First-principles data

Q: What does DFT-PBEsol give for Cu3AsS4 (space group P-43m) (+3% biaxial strain in the (111) plane) (remark: without LO-TO splitting)?
A: The ω_max(Γ) is 315 cm^-1.

Q: What does DFT-PBEsol give for Li2WOF5 (space group #8) (remark: without LO-TO splitting)?
A: The ω_max(Γ) is 952 cm^-1.

Q: What does DFT-PBEsol give for delafossite PdCoO2 (space group #166) (+1.5% uniaxial strain along [0001], other dimensions held) (remark: without LO-TO splitting)?
A: The ω_max(Γ) is 655 cm^-1.
When unstrained PdCoO2 (delafossite, R-3m) is measured, the highest zone-centre phonon is 730 cm⁻¹ (single crystal).

Task: estimate the DFT-PBEsol result for BaSbAsO6 (space group #149) (at 16 GPa) (remark: without LO-TO splitting).
Answer: ω_max(Γ) 751 cm^-1

Task: estimate the DFT-PBEsol result for C54 titanium digermanide (-0.5% biaxial strain in the (001) plane) (remark: without LO-TO splitting).
Answer: ω_max(Γ) 316 cm^-1

Q: What does DFT (LDA) give for NaSrP (space group #216) (remark: without LO-TO splitting)?
A: The ω_max(Γ) is 219 cm^-1.

Q: What does r2SCAN+D4 give for K2MgBrClI2 (space group #71) (remark: without LO-TO splitting)?
A: The ω_max(Γ) is 283 cm^-1.

Q: What does BEEF-vdW give for VIr3 (space group #221) (at 6 GPa) (remark: without LO-TO splitting)?
A: The ω_max(Γ) is 184 cm^-1.

Task: estimate the DFT-r2SCAN result for RbNa2SbO4 (space group #121) (+3% biaxial strain in the (001) plane) (remark: without LO-TO splitting).
Answer: ω_max(Γ) 705 cm^-1

Task: estimate the SevenNet-l3i5 (machine-learned potential) result for Ti2FeIr2PdAl2 (space group #115) (+2% biaxial strain in the (001) plane) (remark: without LO-TO splitting).
Answer: ω_max(Γ) 335 cm^-1

Q: What does DFT-r2SCAN give for CsK3Au2P2 (space group Pm) (remark: without LO-TO splitting)?
A: The ω_max(Γ) is 311 cm^-1.

Q: What does DFT-PBEsol give for GeSiN2O (space group #9) (remark: without LO-TO splitting)?
A: The ω_max(Γ) is 982 cm^-1.